Computed values

PBEsol predicts that beta-Ag$_{2}$Te has an average volume per atom of 22 Å3/atom. In experiments on it, the volume is 22.58 Å³/atom (295 K, diffraction).
PBE+D3(BJ) predicts that AuSbPI in P3m1, #156 has an average volume per atom of 28 Å3/atom.